First-principles data

crystal, space group, system, method, remark, result, observed
GeSi4, "R3m, rhombohedral", uniaxial strain ε = -2% along [0001], PET-OMAD-S (machine-learned potential), -, volume per atom 20.3 Å3/atom, -
AlHf3C, "Pm-3m, cubic", -, rSCAN, -, density of states within about 0.2 eV of the Fermi energy 0.466 states/eV per atom, -
W2Mo2SSe7, P3m1, -, PBE0@PBE, -, "computed direct gap E_g,dir 2.141 eV", -
Cd5S4Se, "Cm, monoclinic", "biaxial ε_∥ = +3%, (010) plane", DFT (r2SCAN), -, longest Se–neighbour distance in the first coordination sphere 2.687 angstrom; ε_⊥ (normal to the (010) plane) -2.852 %, -
VZr2HfN4, "Pmm2, orthorhombic", uniaxial strain ε = +2.4% along [010], DFT-LDA, -, density of states within about 0.2 eV of the Fermi energy 0.492 states/eV per atom; electron spin polarization in an energy window around E_F 17.68 %; maximum atom-resolved spin moment 0.939 μ_B, -
Li2Co3TaO8, R-3m, +2% uniaxial strain along [0001], DFT (PBEsol), -, directionally averaged hole effective mass (harmonic mean) 2.411 mₑ; energy relative to the unstrained structure 2.221 meV/atom; longitudinal stress in uniaxial tension (+) or compression (−) 4.025 GPa, -
h-RuZrAs, -, -, DFT (PBEsol), -, mass density 9.188 g/cm^3; average nearest-neighbour interatomic distance 2.594 angstrom; cell parameter a 6.558 angstrom; unit cell dimension c 3.890 angstrom; ⟨d⟩ from the Zr site to its 15 NNs 3.044 angstrom, "a = 6.586, c = 3.891 Å"
CsH2PO4 (CDP), "P21/m, monoclinic", -, DFT (PBEsol), -, electron band mass 0.47 mₑ, -
Ag2Cu3NiSn2, Pm, -1.5% biaxial strain in the (100) plane, PET-OMat-S (machine-learned potential), -, volume per atom 15.7 Å3/atom, -
AlGaPAs, "R3m, rhombohedral", "biaxial ε_∥ = +0.5%, (11-20) plane", GFN1-xTB (tight binding), -, energy relative to the unstrained structure 0.458 meV/atom; avg. in-plane stress (+ = tension) 0.632 GPa, -
ScSbSe2Te, "R3m, rhombohedral", -, MS2, doubtful: it includes the strain energy of another functional's geometry, formation energy -0.88 eV atom⁻¹, -
Al2GaTiSb4, "P-4m2, tetragonal", -, PET-OMat-S (machine-learned potential), -, formation energy -0.02 eV atom⁻¹, -
MoSSe, "P3m1, trigonal", "biaxial ε_∥ = +1.5%, (0001) plane", PBE+D3(BJ), -, ε_⊥ (normal to the (0001) plane) -0.547 %, -
CdZn2Mg3S3Se3, "P31m, trigonal", -, HSE06@PBE, -, computed band gap 2.76 eV, -
PbO (lead monoxide), -, free-standing 2D crystal, rVV10, -, electron affinity (EA) 2.55 eV, -
W2SSe3, Pmn21, -, rev-vdW-DF2, -, computed band gap 0.94 eV, -
CoSe (cobalt(II) selenide), "Fm-3m, cubic", under 3 GPa, DFT (PBE), -, volume per atom 14.7 Å3/atom, CoSe (P63/mmc) at ambient pressure: volume 15.12 Å³/atom (diffraction)
InGaAlP3, P3m1, +1.2% shear strain between [1-100] and [0001], HSE06@PBE, -, "computed direct gap E_g,dir 1.743 eV", -
Y2SrSi2, "P4mm, tetragonal", uniaxial strain ε = -1% along [001], SevenNet-0 (machine-learned potential), doubtful: it relaxed to a cell whose proportions differ from the given one's by over 8%, energy relative to the unstrained structure 0.361 meV/atom; longitudinal stress in uniaxial tension (+) or compression (−) -0.315 GPa, -
wurtzite gallium(III) nitride, "P63mc, hexagonal", -, hybrid DFT (HSE06), -, "computed direct gap E_g,dir 3.240 eV", band gap 3.4 eV (2H)
WHfO5, "Pm, monoclinic", -, DFT (r2SCAN), -, electron band mass 0.74 mₑ, -
hcp Pd, P63/mmc, -, DFT-LDA, -, volume per atom 14.1 Å3/atom, Pd (Fm-3m): volume 14.71 Å³/atom (diffraction)
V2Sb2Ga2O9, "Pbam, orthorhombic", -, PBE+U, -, volume per atom 13.8 Å3/atom, -
Ga2CoMn, "I4/mmm, tetragonal", -, DFT (PBEsol), -, density of states within about 0.4 eV of the Fermi energy 0.677 states/eV per atom; maximum atom-resolved spin moment 2.541 μ_B, -